Computed values

Al1 Ge1 P1 (R3m) / Boltzmann equation in r2SCAN / share of the lattice thermal conductivity that is tunnelling between modes at 300 K by the Boltzmann equation in r2SCAN: 0.16 % / ratio of the best direction's lattice thermal conductivity to the worst's at 300 K by the Boltzmann equation in r2SCAN: 2.01 / lattice thermal conductivity in its worst direction at 300 K by the Boltzmann equation in r2SCAN: 27.27 W/(m K) / mean width of the phonons, as a share of their frequency, at 300 K by the Boltzmann equation in r2SCAN: 0.37 % / mean lattice thermal conductivity in r2SCAN at 300 K: 45.63 W/(m K)
O7 Se1 Te2 (Pmn2_1) / HSE06+D3 / lattice thermal conductivity along a at 300 K by the Boltzmann equation in HSE06: 1.49 W/(m K) / lattice thermal conductivity along b at 300 K by the Boltzmann equation in HSE06: 1.34 W/(m K) / lattice thermal conductivity along c at 300 K by the Boltzmann equation in HSE06: 2.29 W/(m K) / share of the heat-carrying phonons' scattering that is by four-phonon collisions at 300 K by the Boltzmann equation in HSE06: 14.9 % / lattice thermal conductivity in its best direction at 300 K by the Boltzmann equation in HSE06: 2.29 W/(m K) / free path beyond which half of the heat is carried at 300 K by the Boltzmann equation in HSE06: 16.4 nm
(10-12) Al1 Mn3 V2 surface (P-3m1) / DFT (r2SCAN) / surface energy: 2.1 J/m2
TlSe-type thallium indium ditelluride / DFT (r2SCAN) / electronic permittivity by r2SCAN: 11.22
monoclinic Cu2SiS3 / strained cells' stresses (r2SCAN) / longitudinal modulus, as AMSET was given it: 141 GPa
B2 YIn (Pm-3m) / DFT (r2SCAN) / shear modulus: 23 GPa / Young's modulus: 62 GPa
(210) As1 In1 Pd2 surface (P2_1/c) / DFT (r2SCAN) / surface energy: 0.9 J/m2
Bi2 Te1 Y3 (P-3m1), wavelength: 1340, thickness: 10 / r2SCAN+rVV10, from the optical spectrum / plasma energy of the free electrons: 3.66 eV
Ce3 O6 V1 (R-3) / r2SCAN+U / formation energy: -3.4 eV/atom
dizirconium silicide (Zr2Si) (I4/mcm), (111) surface plane / DFT (r2SCAN) / surface energy: 2.2 J/m2
orthorhombic copper zinc germanium sulfide / hybrid DFT (HSE06) / calculated least direct gap: 1.82 eV / calculated band gap with spin-orbit coupling: 1.82 eV; vs experiment: smallest direct gap = 2.38 eV (300 K, electrolyte electroreflectance), band gap = 2.1 eV (orthorhombic)
(10-12) Mg2 Pd3 Sc3 surface (P6_3/mcm) / DFT (r2SCAN) / surface energy: 1.2 J/m2